Calculated properties

Crystal & Space group & Case & Theory & Remark & Result & experimental value \\
\hline
K₃TeH & #221 & - & r2SCAN meta-GGA & - & ΔHf -0.9 eV atom⁻¹ & - \\
MnRu₃Sn₈ & #89 & - & r2SCAN meta-GGA & doubtful: the cell and its end members may not have kept one structure & mixing energy relative to MnSn₂ and RuSn₂ in the I4/mcm structure -30.50 meV atom⁻¹ & - \\
Sn₃ZnO₄ & #38 & (001) biaxial strain, ε = -1% & MACE-MPA-0+D3(BJ) (machine-learned potential) & without LO-TO splitting & ω_max(Γ) 511 cm^-1 & - \\
CuZr2N & R3m & - & DFT-LDA & - & D(E) averaged from about 0.2 eV below to about 0.2 eV above EF 0.474 states/eV per atom; average vF 2.902 10⁵ m/s & - \\
V₂AlZn₅ & #21 & - & HSE12s & - & net magnetic moment μ 0.6 Bohr magnetons per atom & - \\
MgO₄ & #10 & - & rVV10 & - & ΔHf -0.9 eV atom⁻¹ & - \\
Ba₂CdWO₆ & #87 & - & DFT (PBEsol) & - & computed energy gap 3.2 eV & - \\
HfSnO₄ & #14 & - & r2SCAN meta-GGA & - & volume 12 Å3/atom & - \\
Ag₂Zn₂In₂Te₃Se₃ & #1 & - & DFT (PBEsol) & - & K0 51 GPa & - \\
TaInSeCl₄ & #5 & - & DFT-LDA & - & volume 25 Å3/atom & - \\
Zr2Fe & I4/mcm & - & HISS & - & computed energy gap 0.0 eV & band gap = 0 eV (a metal, no gap) \\
β-dialuminium titanium pentaoxide & #63 & - & SevenNet-l3i5 (machine-learned potential) & - & ΔHf -3.0 eV atom⁻¹ & formation enthalpy = -2607.1 kJ/mol (rhomb, 298 K) \\
La₂O & #123 & - & DFT-LDA & - & ΔHf -2.0 eV atom⁻¹ & - \\
LaFeGe₃ & #107 & (001) biaxial strain, ε = -0.75% & r2SCAN meta-GGA & - & lattice strain perpendicular to the (001) planes 0.578 % & - \\
Ga4NP2Sb & R3m & - & r2SCAN meta-GGA & - & minimum optical phonon frequency ω_min at the Γ point (imaginary modes negative) 45.23 cm^-1 & - \\
SrTiP₂O₈ & #12 & - & HISS & - & computed energy gap 5.2 eV & SrTiP2O8 (phase not stated): optical gap = 3.6 eV (UV absorption edge, UV-Vis absorption) \\
CdGeAsSb & #9 & (100) biaxial strain, ε = +2% & GAM & without LO-TO splitting & ω_max(Γ) 208 cm^-1 & - \\
NbTiC₂ & #123 & - & r²SCAN+D3(BJ)-ATM & - & volume 11 Å3/atom & - \\
CuAuMg₆Zn₄ & #44 & - & HSE06 hybrid DFT & - & ΔHf -0.1 eV atom⁻¹ & - \\
Ag₂AlGaS₂Te₂ & #1 & - & r²SCAN+D3(BJ)+SOC & - & volume 25 Å3/atom & - \\
MgHg₄S₄Se & #160 & (0001) biaxial strain, ε = +1.6% & CHGNet 0.3.0 (machine-learned potential) & without LO-TO splitting & ω_max(Γ) 311 cm^-1 & - \\
V & Im-3m & started as bcc & DFT (PBEsol) & - & D(E) averaged from about 0.2 eV below to about 0.2 eV above EF 1.748 states/eV per atom; average vF 4.057 10⁵ m/s & - \\
InGa₃NAs₃ & #6 & +3% biaxial strain parallel to (010), zero out-of-plane strain & SevenNet-0 (machine-learned potential) & without LO-TO splitting & ω_max(Γ) 396 cm^-1 & - \\
L12 TiPd₃ & - & (111) biaxial strain, ε = +1.5% & OFR2 & doubtful: the average over energy may be far from the value at the Fermi level itself, and can even change the other way & D(E) averaged from about 0.2 eV below to about 0.2 eV above EF 0.521 states/eV per atom & - \\